Computed values

Formula  Symmetry  System  measured  Functional  Remark  Result
rhombohedral YScCS  R3m, #160  N_C defect, 1 of 13 replaced  -  LDA  doubtful: it includes the strain energy of another functional's geometry  energy of substitution -3.79 eV
La2Sc3  R-3m  -  -  PET-OMat-S (machine-learned potential)  -  ΔHf 0.09 eV/atom
orthorhombic EuMgBi2  Fmmm, #69  -  -  HSE06  -  net spin moment 1.75 μB/atom
monoclinic NbW3CoNi3Ge4  Pm, #6  -  -  SevenNet-0 (machine-learned potential)  -  B0 217 GPa
BaPb2Sc4O9  R-3m  -  -  PBEsol  doubtful: the cell and its end members may not have kept one structure  mixing enthalpy with respect to R-3m Ba3Sc4O9 and R-3m Pb3Sc4O9 -29.84 meV atom⁻¹
tetragonal MnFe2Co2Ni7  P-4m2, #115  neutral Co_Fe defect, relative to the pure elements, supercell of 48 atoms  -  r2SCAN  -  formation energy E_f 0.35 eV
tetragonal Y2Pd3ZnSi4  P-4m2, #115  Fe_Pd defect (5-fold site), 1 of 12 replaced  -  PET-OMat-S (machine-learned potential)  -  energy of substitution 0.35 eV
hexagonal ZrTiAs2  P6_3mc, #186  Mn_Ti defect, 1 of 8 replaced  -  r2SCAN+rVV10  doubtful: it includes the strain energy of another functional's geometry  energy of substitution 1.52 eV
tetragonal magnesium boronitride  P4/mmm, #123  Ca_Mg defect (5-fold site), 1 of 24 replaced  -  DD-RSH-CAM  -  calculated maximum gap around the Fermi energy 1.865 eV; calculated highest occupied to lowest unoccupied eigenvalue gap 1.865 eV
monoclinic Zr3Pd4Ge2Si2  C2/m, #12  Ga_Si defect, 1 of 6 replaced  -  HSE06  -  near-Fermi-level density of states (DOS, window half-width ≈ 0.4 eV) 0.272 states/eV per atom
trigonal Ti3AgS6  P-31c, #163  P_S defect, 1 of 24 replaced  -  r2SCAN  -  energy of substitution 1.57 eV
orthorhombic bismuth chromite  -  -  BiCrO3 (monoclinic distorted perovskite, C2/c): ordered moment 2.55 μB (powder, for Cr, neutron diffraction)  PBEsol  not the ground state  largest single-site spin moment (m_max) 2.487 Bohr magnetons
In2Ga5Sb7  Cm  -  -  r2SCAN  -  unit cell dimension a 14.64 Å; cell parameter along the b axis 4.420 Å; c 13.29 Å; conventional unit-cell parameter β 95.78 deg
tetragonal NbMoN  P4/nmm, #129  (101) facet, slab thickness = 11.4 Å  -  r2SCAN  -  vacuum work function 4.34 eV
rhombohedral Cs5CuSb2  R-3m, #166  (11-20) facet, slab thickness = 9.5 Å  -  HSE03  -  VBM depth below vacuum 2.13 eV
tetragonal Ti2Co  I4/mcm, #140  (100) facet, slab thickness = 5.8 Å  -  HSE06  doubtful: it includes the strain energy of another functional's geometry  specific surface energy 2.45 J m-2